Calculated properties

In experiments on AgGaS2 (I-42d), the Poisson's ratio is 0.37 and the Debye temperature is 255 K. PET-OMAD-S (machine-learned potential) predicts that AgGaS2 in #156 has an elastic constant C44 of 10.90 GPa, a Poisson's ratio (Hill average) of 0.425, a longitudinal speed of sound in a polycrystal of 4.238 km/s, a transverse speed of sound in a polycrystal of 1.531 km/s and an elastic Debye temperature of 196.1 K.